Computed values

[MACE-MPA-0+D3(BJ) (machine-learned potential)] In2AlGaO6 (space group P-3m1), 2/2 SL: volume per atom = 11.4 Å^3/atom
[r2SCAN] MoSe2, sheet, two layers, turned 180°, Se over Mo: theoretical E_g^dir = 1.602 eV
[PBE] HfTiN (space group P-421m), 2 + 2 superlattice: volumetric mass density = 9.453 g/cm³, average nearest-neighbor distance = 2.121 Å, lattice parameter a = 5.175 Å, c-axis lattice parameter = 6.306 Å, mean Ti–neighbor distance (3 nearest neighbors) = 2.137 Å, mean Hf–neighbor distance (3 nearest neighbors) = 2.202 Å
[SevenNet-l3i5 (machine-learned potential)] HfZrN (space group Cmmm), 1/1 SL: volume per atom = 16.0 Å^3/atom
[r2SCAN] HfZrV4 (space group Pmma), 2/2 SL: volume per atom = 16.4 Å^3/atom
[r2SCAN] CsRbCu2S4 (space group Amm2), 3 + 3 superlattice: effective mass of electrons = 1.22 m_0
[WC] TaNbC2 (space group Pmma): theoretical energy gap = 0.00 eV
[MS2] ZrTaGe2Si2 (space group C2), 1 + 1 superlattice: D(E) averaged from about 0.4 eV below to about 0.4 eV above E_F = 0.279 states/eV per atom
[r2SCAN+rVV10] In2SeS, 2D slab, 2L, θ = 180°, Se atop In (remark: doubtful): electron affinity = 4.67 eV
[PBE] LaCuSn (space group P6_3/mmc) (remark: doubtful: it includes the strain energy of another functional's geometry): formation enthalpy = -0.58 eV/atom
[PBE] PtSSe, 2D slab, 2L, θ = 180°, Se atop S: theoretical energy gap = 0.89 eV
[PBE] CoPd (space group R-3m), 2/2 SL: D(E) averaged from about 0.4 eV below to about 0.4 eV above E_F = 1.160 states/eV per atom, DOS spin polarization near E_F = -58.75 %, highest spin moment of any atom = 1.855 μ_B, intraband plasma frequency ω_p (isotropic average) = 6.136 eV, ω_p (basal plane) = 6.599 eV, bare c-axis plasma frequency ω_p,c = 5.085 eV; vs experiment: CoPd (alloy, Fm-3m): ordered moment 2 μB (for Co, neutron diffuse scattering)
[PBE] ZrNbCN (space group Pmm2), 2/2 SL: formation enthalpy = -1.10 eV/atom
[WC] HfZrTi2Ge4 (space group Pmm2), 1 + 1 superlattice: D(E) averaged from about 0.4 eV below to about 0.4 eV above E_F = 0.539 states/eV per atom
[LDA] WSe2 (tungsten diselenide), 2D slab, bilayer, 180° twist, Se above a hollow site: E_vac − E_VBM = 5.30 eV
[PET-OMAD-S (machine-learned potential)] TiMoSiGe (space group P3m1), 1/1 SL: bulk modulus B_0 = 146 GPa
[LDA] HfZrSeSTe2 (space group Pm), 1 + 1 superlattice: D(E) averaged from about 0.4 eV below to about 0.4 eV above E_F = 0.239 states/eV per atom
[LDA] MoSTe, 2D slab (remark: doubtful): electron affinity = 4.91 eV
[PBEsol] Mn2CuCoGe2 (space group P-6m2) (remark: doubtful: it includes the strain energy of another functional's geometry): formation enthalpy = -0.08 eV/atom
[PBE+D3(BJ)] SiS2-type beryllium bromide: bulk modulus B_0 = 11 GPa
[LDA] GaTe, sheet, two layers, turned 180°, Te over Ga: electron affinity = 4.40 eV
[PBE+D3(BJ)] MgI2 (magnesium iodide), 2D slab, bilayer, parallel stacking, I over Mg: lattice parameter a = 4.124 Å, average nearest-neighbor distance = 2.913 Å, vertical distance between the top and bottom atoms = 10.23 Å, interlayer separation d (center to center) = 6.872 Å
[PBE] Ni2GeSi (space group P2_1): mean Ni–neighbor distance (13 nearest neighbors) = 2.656 Å
[r2SCAN] NbSe2 (niobium diselenide), 2D slab, 2L, θ = 180°, Se atop Nb: WF = 5.69 eV
[PBEsol] Al2GaP3 (space group P3m1): hole effective mass (harmonic mean over directions) = 0.285 m_0
[PBE+D3(BJ)] NbNBr, 2D slab, bilayer, parallel stacking, Br over N (remark: doubtful): WF = 4.69 eV
[PBE+D3(BJ)] InS, sheet, two layers, parallel, S over S: E_vac − E_VBM = 6.20 eV
[PBE+D3(BJ)] MoS2, sheet, two layers, turned 180°, S over a hollow: electron affinity = 4.18 eV
[PBE] La4Sb2F4BrCl (space group Pmm2), 2/2 SL: formation enthalpy = -2.64 eV/atom
[rSCAN] PtPdTe4 (space group P2/m): D(E) averaged from about 0.4 eV below to about 0.4 eV above E_F = 0.403 states/eV per atom
[PBE+D3(BJ)] TaSe2 (tantalum diselenide), 2D slab: D(E) averaged from about 0.2 eV below to about 0.2 eV above E_F = 0.804 states/eV per atom
[r2SCAN] HfCrN2 (space group P-3m1): magnetic moment per atom = 0.62 μB per atom